| crystal | symmetry | case | theory | remark | energy of formation [eV per atom] | lab value |
|---|---|---|---|---|---|---|
| lithium-intercalated graphite (LiC6) | - | - | DFT (PBE) | - | -0.13 | - |
| Pb3S2Se | I4/mmm, no. 139 | - | DFT (PBEsol) | - | -0.54 | - |
| TiO2(B) | - | - | DFT-LDA | - | -3.40 | TiO2 (P42/mnm): formation enthalpy = -943.9 kJ/mol, or -3.261 eV/atom (298 K, CODATA review of thermochemical data) |
| HfTi2Co3Ge2Si | Pm, no. 6 | - | RPBE | doubtful: it includes the strain energy of another functional's geometry | -0.60 | - |
| In4Ga2As3Sb3 | C2, no. 5 | - | DFT-LDA | - | -0.17 | - |
| Nb5C2N3 | P-6m2, no. 187 | - | MACE-MPA-0 (machine-learned potential) | - | -0.69 | - |
| AlBNSb | R3m | - | DFT-LDA | doubtful: it includes the strain energy of another functional's geometry | -0.35 | - |
| Pb4SnSe3Te2 | R3m, no. 160 | - | PBE+rVV10L | doubtful: it includes the strain energy of another functional's geometry | -0.47 | - |
| Zr2S2SeTe | Pm, no. 6 | 2D sheet, 1 ML | r²SCAN+D3(BJ)-ATM | - | -1.53 | - |
| In6Te3Se2S | P3m1, no. 156 | - | PET-OMat-S+D3(BJ) (machine-learned potential) | - | -0.38 | - |
| YSc2Al2GaN6 | C2, no. 5 | - | MACE-MPA-0 (machine-learned potential) | - | -1.22 | - |
| Ga3AlN3P | Cm, no. 8 | - | DFT-LDA | doubtful: it includes the strain energy of another functional's geometry | -0.69 | - |
| As4Se3S3 | - | sheet | DFT-LDA | doubtful: it relaxed to a cell whose proportions differ from the given one's by over 8% | -0.05 | - |
| Sc3Hf3FeTe2 | Amm2 | - | DFT (PBEsol) | doubtful: it includes the strain energy of another functional's geometry | -0.58 | - |
| CoPd2Ni | Pmm2 | - | MACE-MPA-0 (machine-learned potential) | - | 0.04 | - |
| 2H-SnS2 | P-3m1, no. 164 | 2D sheet, 1 ML | PET-OMat-S+D3(BJ) (machine-learned potential) | - | -0.47 | - |
| Li9Bi2Sb | Immm, no. 71 | - | SevenNet-l3i5+D3(BJ) (machine-learned potential) | - | -0.62 | - |
| double perovskite LiSr2ReO6 | I4/m, no. 87 | - | DFT (PBE) | doubtful: it includes the strain energy of another functional's geometry | -2.45 | - |
| GdFe3 | R-3m, no. 166 | - | PET-OMat-S (machine-learned potential) | - | 0.00 | formation enthalpy = -37.2 kJ/mol, or -0.09639 eV/atom (298 K, solution calorimetry in molten Al) |
| PdSeS | Pca2_1, no. 29 | - | DFT (PBEsol) | - | -0.29 | - |
| Al2PAs | Pm | - | DFT-LDA | doubtful: it includes the strain energy of another functional's geometry | -0.53 | - |
| Y2ScIn3Al2N8 | Pm | - | DFT (PBEsol) | - | -0.89 | - |
| Cs3RbCl2Br2 | I4/mmm | - | PET-OMAD-S (machine-learned potential) | - | -1.93 | - |
| WSeS | C2/m, no. 12 | - | MACE-MPA-0+D3(BJ) (machine-learned potential) | - | -0.76 | - |
| spinel MgIn2O4 | Fd-3m, no. 227 | - | MACE-MPA-0+D3(BJ) (machine-learned potential) | - | -2.10 | - |
| Mg2ZnO3 | P-3m1, no. 164 | - | SevenNet-0 (machine-learned potential) | - | -2.27 | - |
| Fe2GeSi | P-6m2 | - | WC | doubtful: it includes the strain energy of another functional's geometry | -0.30 | - |
| 3R-NbS2 | - | 2D sheet, 1 ML | DFT-LDA | doubtful: it includes the strain energy of another functional's geometry | -1.18 | - |
| Ca2Y2CAs2 | P-6m2, no. 187 | - | SevenNet-l3i5 (machine-learned potential) | - | -0.69 | - |
| Rb2AgSbI6 | P4/mmm | - | DFT (PBEsol) | - | -0.93 | - |
| In2GaSe3 | P1, no. 1 | 2D sheet, 1 ML | DFT-LDA | doubtful: it includes the strain energy of another functional's geometry | -0.46 | - |
| ZrGeO4 | I-4m2, no. 119 | - | r2SCAN meta-GGA | doubtful: it includes the strain energy of another functional's geometry | -2.68 | - |